compound & space group & system & functional & computed E$_{gap}$ [eV] & measured \\
\hline
BiTaTi$_{2}$ & P4/mmm & (110) surface plane, 12.3 Å thick film & SCAN+rVV10 & 0.00 & - \\
Bi$_{4}$SeS$_{2}$ & C2/m & - & rev-vdW-DF2 & 0.00 & - \\
W$_{2}$LuYN$_{6}$ & C2/c & - & hybrid DFT (HSE06) & 3.21 & - \\
Cu$_{2}$AuMg & I4/mmm & (100) surface plane, 3.9 Å thick film & HSEsol+SOC & 0.00 & - \\
Zr2PtGe & P21/m & (100) surface, 10.2 Å film & DFT-PBEsol & 0.00 & - \\
NiCuTi$_{4}$ & P4/mmm & - & HSE12s & 0.00 & - \\
ScClI$_{2}$ & C2/m & ultrathin sheet, 1 ML & BEEF-vdW & 2.28 & - \\
tetragonal YSF & - & - & r2SCAN+D3(BJ)+SOC & 1.69 & - \\
Sn$_{2}$AuCu$_{2}$Ag & Cmcm & - & HISS & 0.00 & - \\
InMgLiO$_{3}$ & Imm2 & (010) surface plane, 4.3 Å thick film & DFT (r2SCAN) & 2.59 & - \\
ZrS$_{3}$ & P2$_{1}$/m & - & MN12-SX & 2.15 & band gap = 2.0 eV (roughly, at an unstated temperature) \\
Sc4RuZnGa2 & R-3m & (10-10) surface, 5.3 Å film & BEEF-vdW & 0.00 & - \\